Computed values

compound; symmetry; case; method; remark; result; experiment
Cs2CuAuBr6; I4/mmm; (100) surface, 3.8 Å film; PET-OMAD-S+D3(BJ) (machine-learned potential); -; surface energy 0.3 J/m2; -
hexagonal Rb2NaP(10-10) surface; P6_3/mmc; 4.6 Å slab; r²SCAN; -; ionization potential 1.6 eV; -
monoclinic Co2Fe2PdPtNi2; P2/m; -; HSE; -; "D(E) averaged from about 0.4 eV below to about 0.4 eV above E_F 0.348 states/eV per atom; spin polarisation near the Fermi level -46.13 %; maximum site-projected spin moment 3.411 μB"; -
rhombohedral Sb4Te3(11-20) surface; R-3m; 10.8 Å slab; HSE; doubtful: it includes the strain energy of another functional's geometry; surface energy 0.4 J/m2; -
rhombohedral AuCu5Sn6; R-3; arsenic substitutional on tin, site fraction 1/12; r²SCAN; -; substitutional energy 0.2 eV; -
trigonal K3BiAs6Se12; P-3; neutral arsenic monovacancy, 44-atom supercell; DD-RSH-CAM; -; "calculated largest energy gap near the Fermi level 1.528 eV; calculated E_gap (HOMO-LUMO) 1.528 eV; net spin magnetization integrated over the cell 1 μB; maximum site-projected spin moment 0.329 μB"; -
HfTi7N4; Imm2; neutral N vacancy (site 3 of 3), 36-atom cell; HISS; -; D(E) averaged from about 0.4 eV below to about 0.4 eV above E_F 0.366 states/eV per atom; -
cubic SnO2(001) surface; Fd-3m; 6.7 Å slab; GGA-PBEsol; -; ionization potential 6.4 eV; SnO2 (rutile, P42/mnm): ionisation energy 8.5 eV
rhombohedral Bi2PoSe2; R3m; 2D sheet, 3 monolayers; rVV10; doubtful; electron work function 6.1 eV; -
rhombohedral NaLiSn2Br6; R3; neutral lithium antisite on the tin site (site 1 of 2), 30-atom cell, chemical potentials of the pure elements; mBEEF; doubtful: it includes the strain energy of another functional's geometry; E_form -1.2 eV; -
tetragonal ZnGa5O8; I-4m2; neutral oxygen monovacancy (next to 3 Ga and 1 Zn), 28-atom cell, chemical potentials of the pure elements; GGA-PBEsol; -; E_form 5.0 eV; -
monoclinic Sr3Cu4Al2; C2/m; -; SG4; doubtful: it includes the strain energy of another functional's geometry; ΔE_f -0.1 eV per atom; -
monoclinic AgHg2InS4(010) surface; Cm; 6.2 Å slab; HSEsol; -; calculated smallest valence-to-conduction band gap at the same k-point 2.296 eV; -
monoclinic Li2US3; C2/m; -; GGA-PBEsol; -; maximum site-projected spin moment 1.734 μB; -
monoclinic Ni3Te2Se4; C2/m; -; SOGGA; doubtful: it includes the strain energy of another functional's geometry; ΔE_f -0.3 eV per atom; -
monoclinic MgIn2(010) surface; Cm; 6.7 Å slab; HSEsol; -; D(E) averaged from about 0.2 eV below to about 0.2 eV above E_F 0.323 states/eV per atom; -
hexagonal CaAl2Si2; P6_3/mmc; neutral silicon monovacancy, 30-atom supercell; GGA-PBEsol; -; D(E) averaged from about 0.4 eV below to about 0.4 eV above E_F 0.259 states/eV per atom; -
rhombohedral MgCdIn4O8; R3m; neutral magnesium interstitial, 28-atom cell, chemical potentials of the pure elements; r²SCAN; -; E_form 0.4 eV; -
VNi3; P63/mmc; (10-10) surface, 8.5 Å film; r²SCAN; -; "mean NN distance 2.392 Å; film thickness (nucleus to nucleus) 6.836 Å; shortest interatomic distance d_min 2.360 Å"; -
monoclinic PoSbI; C2/m; tellurium substitutional on iodine, site fraction 1/12; HSE06+D3(BJ); doubtful: it includes the strain energy of another functional's geometry; substitutional energy 1.6 eV; -
orthorhombic NbIr(100) surface; Pmma; 6.8 Å slab; r²SCAN; -; electron work function 4.6 eV; -
cubic AlY(110) surface; Pm-3m; 12.6 Å slab; GGA-PBEsol; -; "mean NN distance 3.073 Å; film thickness (nucleus to nucleus) 10.32 Å; shortest interatomic distance d_min 3.032 Å"; -
tetragonal Sr3MgIn2; P4/mmm; -; N12; doubtful: it includes the strain energy of another functional's geometry; ΔE_f -0.2 eV per atom; -
monoclinic Sr2CoB2O6; C2/m; lanthanum substitutional on strontium, site fraction 1/6; HISS; "not the ground state; doubtful"; calculated largest energy gap near the Fermi level 2.983 eV; undoped Sr2CoB2O6 (C2/m): band gap 3.5 eV (powder, UV-vis diffuse reflectance)